DFT results

| Compound | Space group | System | experiment | Functional | Remark | Calculated band gap [eV] |
|---|---|---|---|---|---|---|
| ordered Zr<sub>0.25</sub>Ti<sub>0.75</sub>O<sub>2</sub> | P1, No. 1 | in the Hf<sub>3</sub>ZrO<sub>8</sub> lattice | - | HSEsol | - | 3.97 |
| In<sub>3</sub>Ga<sub>2</sub>BN<sub>6</sub> | P3m1, No. 156 | under 2.5 GPa pressure | - | HSE06@PBE | - | 1.19 |
| MoCo2 | Fd-3m | +1.5% uniaxial strain along [001], other dimensions held | - | BLYP | - | 0.00 |
| Pb<sub>2</sub>CdSeTe<sub>2</sub> | P-3m1, No. 164 | - | - | HSEsol | - | 0.59 |
| ordered Ga<sub>0.5</sub>Al<sub>0.5</sub>Sb | Cm, No. 8 | -1.6% [001] uniaxial strain | - | PBE0@PBE | - | 1.45 |
| 2H-SiC | - | sheared by +1.5% between the [1-100] and [0001] axes | unstrained SiC (2H, P63mc): band gap = 3.3 eV (indirect) | GW (G0W0@PBE) | - | 3.10 |
| AlN | - | - | band gap = 6.2 eV (adamantine, 300 K) | AM05 | - | 3.98 |
| VOBr | - | 2D sheet, under an in-plane biaxial strain of +1.5% | - | HSE06 | - | 2.49 |
| SnZnO<sub>2</sub> | P4mm, No. 99 | under 1 GPa pressure | - | PBE+D3(BJ) | - | 0.00 |
| MoSeS | P-3m1, No. 164 | - | MoSeS (P3m1): optical gap = 1.68 eV (film, 1 layer, photoluminescence) | revPBE | - | 0.58 |
| rock-salt AgCl | Fm-3m | - | band gap = 3.25 eV (4.2 K, optical absorption) | HSE06@PBE | - | 2.35 |
| TiMo<sub>2</sub>SnS<sub>8</sub> | C2/m, No. 12 | - | - | r²SCAN | - | 0.00 |
| TiMoAgCu<sub>2</sub> | I4mm, No. 107 | - | - | LAK | - | 0.00 |
| Y2Pd2SiTe | R3m | - | - | LAK | - | 0.40 |
| ordered Sn<sub>0.5</sub>Ge<sub>1.5</sub>SiN<sub>4</sub> | Pm, No. 6 | ε<sub>biax</sub> = +3.6% in the (001) plane, all other strains zero | - | HSE06@PBE | - | 3.00 |
| MoSeTe | R3m, No. 160 | ε<sub>biax</sub> = +2% in the (0001) plane, all other strains zero | - | GW (G0W0@PBE) | - | 0.79 |
| Ga2NI | P-6m2 | on the lattice of Ga2NBr | - | rVV10 | - | 0.00 |
| SrHfMn<sub>2</sub>Ga<sub>10</sub> | Pmmm, No. 47 | - | - | PBE | - | 0.00 |
| ordered SrZr<sub>0.25</sub>Ti<sub>0.75</sub>O<sub>3</sub> | Pmmm, No. 47 | under 2 GPa pressure | - | r²SCAN | - | 2.49 |
| HAsTe<sub>3</sub> | R-3, No. 148 | under 1 GPa pressure | - | PBE+D3(BJ) | - | 0.00 |
| ordered Ga<sub>0.75</sub>Al<sub>0.25</sub>P<sub>0.75</sub>As<sub>0.25</sub> | Cm, No. 8 | -1.5% biaxial strain parallel to (001) | - | LDA | - | 1.24 |
| NaBiS2 | R-3m | at 4.5 GPa | NaBiS2 (alloy, Fm-3m): band gap = 1.4 eV (nanostructure, optical absorption) | PBE0 | - | 2.79 |
| Y<sub>2</sub>CdSe<sub>4</sub> | P-6m2, No. 187 | - | - | PBE0@PBE | - | 2.58 |
| ilmenite-type MnSnO3 | R-3 | +1.5% shear strain between [11-20] and [0001] | - | r²SCAN | not the ground state | 0.45 |